First-principles data

Calculations on O₄SnZn₃ [P3m1, No. 156] with PBEsol yield a volume of 13.1 Å³/atom. Calculations on SnSi9 [Cm] with SCAN yield a volume of 21.2 Å³/atom. With PBEsol, we obtain for Cr₆GaPb [Pm-3, No. 200] a volume of 12.9 Å³/atom. Calculations on B₂CS [P3m1, No. 156] with LDA (remark: doubtful: it relaxed to a cell whose proportions differ from the given one's by over 8%) yield a volume of 8.7 Å³/atom. With r2SCAN, we obtain for rock-salt NaBr [Fm-3m] a volume of 26.1 Å³/atom. In experiments on it, the volume is 26.65 Å³/atom (305 K, diffraction). Calculations on kyanite (Al₂O₅Si) (+3% uniaxial strain along [001]) with rigid-ion Morse (force field) yield a volume of 9.2 Å³/atom. As measured, unstrained Al2O5Si (P-1) has a volume of 9.13 Å³/atom (diffraction). Calculations on ClNaO₆Sr₂ [Fm-3m, No. 225] with PBEsol yield a volume of 11.5 Å³/atom. Calculations on Ta2ZnSn [Pmmm] with PBE yield a volume of 18.2 Å³/atom. With PBEsol, we obtain for CdCuSSe [R3m] a volume of 17.8 Å³/atom. Calculations on In₇Nb [Im-3m, No. 229] with PBE yield a volume of 24.2 Å³/atom. With PET-OMat-S (machine-learned potential), we obtain for Ba₄CaO₁₅Zr₅ [Cmmm, No. 65] a volume of 15.0 Å³/atom. With PBE, we obtain for GaIn₄Sb₅ [R3m, No. 160] a volume of 35.2 Å³/atom. Calculations on O₆Pb₂SnZr [I4/m, No. 87] (at 8 GPa) with SevenNet-0 (machine-learned potential) yield a volume of 13.6 Å³/atom. Calculations on Mg₄NaSc [F-43m, No. 216] (+2.4% uniaxial strain along [111]) with SevenNet-0 (machine-learned potential) yield a volume of 25.7 Å³/atom. Calculations on CaSrSn2O6 [P4/mmm] (at 12 GPa) with PET-OMAD-S (machine-learned potential) yield a volume of 12.3 Å³/atom. Calculations on Pt3Fe [P4/mmm] with MACE-MPA-0 (machine-learned potential) yield a volume of 15.0 Å³/atom. In experiments on Pt3Fe (Pm-3m), the volume is 14.42 Å³/atom (diffraction).